Task: estimate the r2SCAN result for caesium metaarsenite (CsAsO2) [I-4, tetragonal].
Answer: volume 23.9 Å³ per atom

In the lab, KInTe2 (I4/mcm) shows a volume of 33.78 Å³/atom (296 K, diffraction).
Task: estimate the r²SCAN+rVV10 result for KInTe2 [I-4m2, tetragonal].
Answer: volume 35.8 Å³ per atom

Task: estimate the r2SCAN result for La3Cd5Zn [P-62m, hexagonal].
Answer: volume 26.3 Å³ per atom

Q: What does r²SCAN+rVV10 give for AcGaO3 [Cm, monoclinic]?
A: The volume is 15.4 Å³ per atom.

Q: What does r2SCAN give for LaNi4Al [Cmmm]?
A: The volume is 14.6 Å³ per atom.

Task: estimate the r²SCAN+rVV10 result for Mg3SbN [Pm-3m].
Answer: volume 16.3 Å³ per atom

Q: What does r2SCAN give for Tl2SeS2 [Imm2]?
A: The volume is 28.0 Å³ per atom.

Q: What does r2SCAN give for XeIBr [P21/c, monoclinic]?
A: The volume is 52.3 Å³ per atom.

Q: What does r2SCAN give for Na2Be2AsP [Pmmn, orthorhombic]?
A: The volume is 17.9 Å³ per atom.

Q: What does r2SCAN give for LiCu2Al [Fm-3m]?
A: The volume is 12.4 Å³ per atom.

Q: What does PBEsol give for CaIn2Te [I4/mmm, tetragonal]?
A: The volume is 30.2 Å³ per atom.

Task: estimate the r2SCAN result for Pt4Zn2Si [P4/mmm, tetragonal].
Answer: volume 14.8 Å³ per atom

Experiment gives Cs3CdBr5 (I4/mcm) a volume of 40.29 Å³/atom (diffraction).
Task: estimate the r²SCAN+rVV10 result for Cs3CdBr5 [I4/mcm, tetragonal].
Answer: volume 39.0 Å³ per atom

Experiment gives ZnH4C4O4 (C2) a volume of 10.35 Å³/atom (293 K, diffraction).
Q: What does r2SCAN give for ZnH4C4O4 [C2]?
A: The volume is 10.5 Å³ per atom.

Q: What does r2SCAN give for Zn4SeS3 [P-43m, cubic]?
A: The volume is 20.3 Å³ per atom.

Task: estimate the r²SCAN+rVV10 result for ZnS2O4 [C2/c].
Answer: volume 12.8 Å³ per atom